First-principles data

Formula; Space group; Case; Method; Remark; Result; expt.
La6CoSn2; P-62m; -0.75% biaxial strain in the (0001) plane; HSE; -; theoretical band gap Eg 0.00 eV; -
FeMnNi3; Imm2; -; GGA-PBEsol; -; "theoretical density 8.846 g/cm3; mean nearest-neighbor separation 2.454 Å; cell parameter a 2.479 Å; b-axis length 3.462 Å; c lattice constant 12.55 Å; average nearest-neighbor distance at the 12-coordinate Mn site 2.485 Å"; -
ZrIr2Si; Cmcm; -; vdW-DF2; -; near-Fermi-level density of states (DOS, window half-width ≈ 0.2 eV) 0.579 states/eV per atom; -
RhCu2Al4; Cmmm; -; MACE-MPA-0 (machine-learned potential); -; "VRH shear modulus G 72.38 GPa; VRH Young's modulus 184.8 GPa; Poisson's ratio (Hill) 0.277; longitudinal sound speed in the polycrystalline material 6.518 km s⁻¹; polycrystalline transverse sound velocity 3.620 km s⁻¹; elastic Debye temperature θD 492.1 K"; -
CF4; Fdd2; -; rev-vdW-DF2; -; theoretical band gap Eg 9.08 eV; -
C8H8Fe2N8O4S2; P-1; at 0.5 GPa; PET-OMat-S+D3(BJ) (machine-learned potential); -; average volume per atom 12.2 Å3/atom; C8H8Fe2N8O4S2 (P-1) at ambient pressure: volume = 12.20 Å³/atom (183 K, diffraction)
HfCo4Ge3; I4/mmm; -; rMS-RPBEl; doubtful: it includes the strain energy of another functional's geometry; ΔHf -0.29 eV per atom; -
VNiAs; Pnma; +3% [100] uniaxial strain; PET-MAD-S 1.6 (machine-learned potential); -; "E_strained − E_unstrained 5.500 meV/atom; uniaxial stress σ (positive in tension) 4.768 GPa"; -
BaMnSb2O8; C2/m; -; GGA-PBEsol; -; max. atomic spin moment ms 2.665 Bohr magnetons; -
Ag4Mg5Al; P4/mmm; -; r²SCAN; -; ΔHf -0.17 eV per atom; -
Ag2SiTe3; Imm2; +0.75% [100] uniaxial strain; SCAN+rVV10; -; average volume per atom 29.5 Å3/atom; -
C10H24Cu2N4O8; P-1; at 2 GPa; LDA; not the ground state; theoretical band gap Eg 0.30 eV; -